First-principles data

DFT (PBEsol) predicts that hexagonal ZrIrSn [P$\bar{6}$2m, hexagonal] has an energy of formation of -0.77 eV/atom.
r2SCAN meta-GGA gives rhombohedral BaSrScSbO$_{6}$ [R3, rhombohedral] a computed smallest direct gap of 4.343 eV.
r2SCAN meta-GGA gives rhombohedral KTlMnSnI$_{6}$ [R3, rhombohedral] (on the lattice of TlAgMnSnI6) a net moment of 0.50 μB/atom.
TASK gives triclinic C$_{12}$H$_{4}$P$_{2}$Se$_{2}$ [P$\bar{1}$, triclinic] (at 6 GPa) a computed band gap of 0.44 eV.
MN15 gives LuGa2Al4P7 [Imm2] a computed band gap of 3.15 eV.
SevenNet-0 (machine-learned potential) predicts that rhombohedral Zn$_{7}$S$_{3}$Te$_{4}$ [R3m, rhombohedral] has an energy of formation of -0.56 eV/atom.
HSE06 hybrid DFT predicts that cubic Ba$_{2}$GaVO$_{6}$ [Fm$\bar{3}$m, cubic] has a volume of 12.2 Å³/atom.
optPBE-vdW predicts that Cu2HgSnTe4 [I-42m] (-1.5% biaxial strain in the (100) plane) has a volume of 31.4 Å³/atom.
HSE06 hybrid DFT gives Cd2Hg3ZnS6 [Cm] a computed band gap of 1.26 eV.
r2SCAN meta-GGA predicts that CaGe2O5 [P-1] has a hole mass (harmonic mean over directions) of 2.749 m_e.
DFT (PBEsol) gives monoclinic Cd$_{2}$ZnWO$_{6}$ [P2$_{1}$/c, monoclinic] a mean electron mass of 0.69 m_e.
MGGAC predicts that tetragonal Be$_{4}$HgTe$_{5}$ [I$\bar{4}$m2, tetragonal] has a mean electron mass of 1.02 m_e.
DFT (PBEsol) predicts that In2Si2O7 [Fd-3m] (+5.4% shear strain between [001] and [110]) has a mean electron mass of 0.28 m_e.
Experiment gives C5H13O3P (P21/c) at ambient pressure a volume of 8.98 Å³/atom (100 K, diffraction). HSE06+D3 predicts that monoclinic C$_{5}$H$_{13}$O$_{3}$P [P2$_{1}$/c, monoclinic] (at 1 GPa) has a volume of 8.3 Å³/atom.
DFT (PBEsol) gives tetragonal Co$_{4}$Si$_{5}$ [I4/mmm, tetragonal] (on the lattice of Co4Ni5) a density of states within about 0.2 eV of the Fermi level of 0.392 states/eV per atom.
r2SCAN meta-GGA gives orthorhombic Fe$_{5}$PtNi$_{6}$ [Cmmm, orthorhombic] a density of states within about 0.4 eV of the Fermi level of 0.625 states/eV per atom, a spin polarisation near the Fermi level of -54.17 % and a largest spin moment on one atom of 3.013 μB.
HSE06+BSE gives SnCd3S4 [Pm] a median energy of the optical transitions of 4.519 eV.
r2SCAN meta-GGA predicts that orthorhombic Mn$_{4}$C$_{3}$O [Cmmm, orthorhombic] has a density of states within about 0.2 eV of the Fermi level of 0.365 states/eV per atom, a spin polarisation near the Fermi level of 7.45 % and a largest spin moment on one atom of 3.147 μB.
DFT (PBEsol) predicts that monoclinic MoAsO$_{5}$ [C2/c, monoclinic] (at 4 GPa) has a density of states within about 0.4 eV of the Fermi level of 0.358 states/eV per atom, a spin polarisation near the Fermi level of 46.22 % and a largest spin moment on one atom of 0.781 μB.
DFT (PBEsol) predicts that LiLa2FeO6 [R-3] (-3% biaxial strain in the (11-20) plane, other dimensions held) (remark: not the ground state) has a largest spin moment on one atom of 2.176 μB, an energy relative to the unstrained cell of 21.90 meV/atom and a mean in-plane stress, positive in tension of -11.65 GPa.
r2SCAN meta-GGA predicts that YAlB2O6 [R-3] has a volume of 9.7 Å³/atom.
DFT-LDA predicts that Pb2CdSnTe4 [Imma] (Imma order with 46% unlike pairs) (remark: doubtful: it includes the strain energy of another functional's geometry) has an energy of formation of -0.30 eV/atom.
In the lab, unstrained WO3 (monoclinic, P21/c) shows a band gap of 2.8 eV. GW (G0W0@r2SCAN) gives monoclinic WO3 [P21/c] (+4.5% shear strain between [010] and [001]) a computed band gap of 2.69 eV.
r2SCAN meta-GGA predicts that rhombohedral Zr$_{3}$TaC$_{2}$N$_{2}$ [R$\bar{3}$m, rhombohedral] (-1% biaxial strain in the (0001) plane) has a density of states within about 0.2 eV of the Fermi level of 0.285 states/eV per atom, an energy relative to the unstrained cell of 4.130 meV/atom and a mean in-plane stress, positive in tension of -5.447 GPa.